DFT results

Pt (Fm-3m) by revTPSS → elastic stiffness coefficient c44 78.93 GPa [experiment: C44 76.5 GPa (fcc)]
tetragonal PdNi (#123), P4/mmm site ordering, fraction of unlike pairs = 22% by MACE-MPA-0 (machine-learned potential) → elastic stiffness coefficient c44 103.3 GPa, isotropic Poisson ratio (VRH) 0.341, speed of sound (longitudinal, polycrystalline) 5.015 km/s, aggregate shear-wave velocity VS 2.465 km/s, Debye temperature from elastic constants 348.3 K
trigonal VZrHfO6 (#156) by SevenNet-0 (machine-learned potential) → elastic stiffness coefficient c44 124.2 GPa, isotropic Poisson ratio (VRH) 0.335, speed of sound (longitudinal, polycrystalline) 6.666 km/s, aggregate shear-wave velocity VS 3.322 km/s, Debye temperature from elastic constants 507.0 K
C5Si (P-3m1) by GFN1-xTB (tight binding) → elastic stiffness coefficient c44 235.2 GPa, isotropic Poisson ratio (VRH) 0.197, calculated Vickers hardness (empirical relation) 41.48 GPa, speed of sound (longitudinal, polycrystalline) 14.74 km/s, aggregate shear-wave velocity VS 9.055 km/s, Debye temperature from elastic constants 1535 K
tetragonal NiAu2Fe (#123) by EAM (force field) → elastic stiffness coefficient c44 65.60 GPa, isotropic Poisson ratio (VRH) 0.377, speed of sound (longitudinal, polycrystalline) 3.642 km/s, aggregate shear-wave velocity VS 1.621 km/s, Debye temperature from elastic constants 225.4 K
matlockite-type CaFI (#129) by PET-MAD-S 1.6 (machine-learned potential) → elastic stiffness coefficient c44 13.53 GPa, isotropic Poisson ratio (VRH) 0.260, speed of sound (longitudinal, polycrystalline) 3.772 km/s, aggregate shear-wave velocity VS 2.147 km/s, Debye temperature from elastic constants 245.8 K
trigonal Al3GaIn2N6 (#157), P31m site ordering, fraction of unlike pairs = 33% by PET-MAD-S 1.6+D3(BJ) (machine-learned potential) → elastic stiffness coefficient c44 77.55 GPa, frequency of the highest optical mode at Γ in the computed cell 825.0 cm^-1, energy difference ΔE with respect to the P31m arrangement having 67% dissimilar-atom pairs 13.97 meV per atom, isotropic Poisson ratio (VRH) 0.284, calculated Vickers hardness (empirical relation) 14.16 GPa, speed of sound (longitudinal, polycrystalline) 7.647 km/s
rhombohedral Cu4Mg4S5Se3 (#160) by PET-OMat-S (machine-learned potential) → elastic stiffness coefficient c44 2.83 GPa, isotropic Poisson ratio (VRH) 0.432
HfZrGe2O8 (I-4) by SevenNet-0 (machine-learned potential) → elastic stiffness coefficient c44 66.24 GPa, isotropic Poisson ratio (VRH) 0.331, speed of sound (longitudinal, polycrystalline) 6.688 km/s, aggregate shear-wave velocity VS 3.365 km/s, Debye temperature from elastic constants 510.0 K
rhombohedral GeSi4C5 (#160) by SevenNet-l3i5 (machine-learned potential) → elastic stiffness coefficient c44 105.0 GPa, isotropic Poisson ratio (VRH) 0.247, calculated Vickers hardness (empirical relation) 18.68 GPa, speed of sound (longitudinal, polycrystalline) 9.911 km/s, aggregate shear-wave velocity VS 5.742 km/s, Debye temperature from elastic constants 857.1 K
Fe2Co3Pd3 (R-3m) by SevenNet-0 (machine-learned potential) → elastic stiffness coefficient c44 28.34 GPa
rhombohedral Sb2Te3 (#166) by optB88-vdW → elastic stiffness coefficient c44 13.98 GPa
tetragonal Ni2Nb8SiSb (#89) by PET-OMat-S (machine-learned potential) → elastic stiffness coefficient c44 84.17 GPa, isotropic Poisson ratio (VRH) 0.317, speed of sound (longitudinal, polycrystalline) 5.724 km/s, aggregate shear-wave velocity VS 2.961 km/s, Debye temperature from elastic constants 382.9 K
Al8P3As2Sb3 (P3m1) by PET-MAD-S 1.6 (machine-learned potential) → elastic stiffness coefficient c44 30.64 GPa, isotropic Poisson ratio (VRH) 0.268, calculated Vickers hardness (empirical relation) 5.400 GPa, speed of sound (longitudinal, polycrystalline) 5.662 km/s, aggregate shear-wave velocity VS 3.189 km/s, Debye temperature from elastic constants 364.6 K
TiNi2Al (Fm-3m) by r²SCAN → elastic stiffness coefficient c44 106.4 GPa, isotropic Poisson ratio (VRH) 0.321, speed of sound (longitudinal, polycrystalline) 6.612 km/s, aggregate shear-wave velocity VS 3.396 km/s, Debye temperature from elastic constants 488.1 K [experiment: Debye temperature 411 K (Heusler)]
rhombohedral GeSi11C2 (#160) by PET-OMat-S (machine-learned potential) → elastic stiffness coefficient c44 55.55 GPa, isotropic Poisson ratio (VRH) 0.244, calculated Vickers hardness (empirical relation) 8.733 GPa, speed of sound (longitudinal, polycrystalline) 7.902 km/s, aggregate shear-wave velocity VS 4.598 km/s, Debye temperature from elastic constants 584.0 K
tetragonal AgCo (#129) by EAM (force field) → elastic stiffness coefficient c44 69.66 GPa, isotropic Poisson ratio (VRH) 0.347, speed of sound (longitudinal, polycrystalline) 4.495 km/s, aggregate shear-wave velocity VS 2.173 km/s, Debye temperature from elastic constants 300.2 K
simple cubic Bi by PBE+D3(BJ) → elastic stiffness coefficient c44 4.75 GPa
tetragonal NiPdCo2Fe2 (#123) by MACE-MPA-0 (machine-learned potential) → elastic stiffness coefficient c44 116.9 GPa
trigonal Sn6O (#162) by GFN1-xTB (tight binding) (remark: doubtful: it relaxed to a cell whose proportions differ from the given one's by over 8%) → elastic stiffness coefficient c44 25.26 GPa, isotropic Poisson ratio (VRH) 0.431, speed of sound (longitudinal, polycrystalline) 4.807 km/s, aggregate shear-wave velocity VS 1.668 km/s, Debye temperature from elastic constants 215.2 K
B2 ZnY by PBE → elastic stiffness coefficient c44 41.82 GPa, isotropic Poisson ratio (VRH) 0.271, speed of sound (longitudinal, polycrystalline) 4.292 km/s, aggregate shear-wave velocity VS 2.407 km/s, Debye temperature from elastic constants 280.2 K [experiment: C44 47.3 GPa (single crystal, single-crystal measurement), Debye temperature 306.8 K (single crystal, from elastic constants, single-crystal elastic constants)]
tetragonal PdFe2Ti (#99) by EAM (force field) (remark: doubtful: it relaxed to a cell whose proportions differ from the given one's by over 8%) → elastic stiffness coefficient c44 92.59 GPa, isotropic Poisson ratio (VRH) 0.371, speed of sound (longitudinal, polycrystalline) 4.945 km/s, aggregate shear-wave velocity VS 2.243 km/s, Debye temperature from elastic constants 314.9 K
trigonal ZnHgSe2 (#156) by Stillinger-Weber (force field) → elastic stiffness coefficient c44 17.42 GPa, isotropic Poisson ratio (VRH) 0.331, speed of sound (longitudinal, polycrystalline) 3.573 km/s, aggregate shear-wave velocity VS 1.797 km/s, Debye temperature from elastic constants 204.5 K
hcp Al (P63/mmc) by SevenNet-l3i5 (machine-learned potential) → elastic stiffness coefficient c44 13.53 GPa, isotropic Poisson ratio (VRH) 0.392, speed of sound (longitudinal, polycrystalline) 5.986 km/s, aggregate shear-wave velocity VS 2.521 km/s, Debye temperature from elastic constants 333.4 K [experiment: Al (Fm-3m): Poisson's ratio 0.345 (isotropic), longitudinal speed of sound 6300 m/s (293 K), Debye temperature 428 K (low-temperature value); Al (phase not stated): transverse speed of sound 3040 m/s (polycrystal, 293 K, isotropic, unbounded solid)]
MgGeN2 (P3m1) by PET-MAD-S 1.6+D3(BJ) (machine-learned potential) → elastic stiffness coefficient c44 66.13 GPa, isotropic Poisson ratio (VRH) 0.249, speed of sound (longitudinal, polycrystalline) 7.584 km/s, aggregate shear-wave velocity VS 4.384 km/s, Debye temperature from elastic constants 636.3 K
cristobalite-type BPO4 (#82) by MACE-MPA-0 (machine-learned potential) → elastic stiffness coefficient c44 62.93 GPa, isotropic Poisson ratio (VRH) 0.102, speed of sound (longitudinal, polycrystalline) 7.207 km/s, aggregate shear-wave velocity VS 4.799 km/s, Debye temperature from elastic constants 700.9 K
Ge7Si (P3m1) by PBEsol → elastic stiffness coefficient c44 42.41 GPa
tetragonal VZnLiS4 (#82), at 0.5 gigapascals by MACE-MPA-0+D3(BJ) (machine-learned potential) → elastic stiffness coefficient c44 17.13 GPa, isotropic Poisson ratio (VRH) 0.323, speed of sound (longitudinal, polycrystalline) 4.236 km/s, aggregate shear-wave velocity VS 2.165 km/s, Debye temperature from elastic constants 261.9 K
bct C (#139) by GFN1-xTB (tight binding) → elastic stiffness coefficient c44 432.9 GPa, isotropic Poisson ratio (VRH) 0.162, calculated Vickers hardness (empirical relation) 64.89 GPa, speed of sound (longitudinal, polycrystalline) 17.70 km/s, aggregate shear-wave velocity VS 11.23 km/s, Debye temperature from elastic constants 2040 K [experiment: C (diamond, Fd-3m): Poisson's ratio 0.0691 (single crystal, average over directions), Vickers hardness 100 GPa (nominal value), longitudinal speed of sound 18 km/s (293 K), transverse speed of sound 12.8 km/s, Debye temperature 1860 K (approximate value)]
rhombohedral Eu2STe (#166) by PET-OMat-S (machine-learned potential) → elastic stiffness coefficient c44 38.58 GPa, isotropic Poisson ratio (VRH) 0.221, speed of sound (longitudinal, polycrystalline) 3.524 km/s, aggregate shear-wave velocity VS 2.108 km/s, Debye temperature from elastic constants 223.8 K
InN by PBE+D3(BJ) (remark: doubtful) → elastic stiffness coefficient c44 45.08 GPa, isotropic Poisson ratio (VRH) 0.324, calculated Vickers hardness (empirical relation) 7.710 GPa, speed of sound (longitudinal, polycrystalline) 5.376 km/s, aggregate shear-wave velocity VS 2.742 km/s, Debye temperature from elastic constants 364.9 K [experiment: Vickers hardness 11.2 GPa, Debye temperature 660 K (calorimetric, fit over narrow temperature range, heat capacity Debye fit); InN (P63mc): C44 55 GPa (film, grazing-incidence inelastic x-ray scattering)]
tetragonal AlGa2N3 (#119) by MACE-MPA-0 (machine-learned potential) → elastic stiffness coefficient c44 152.5 GPa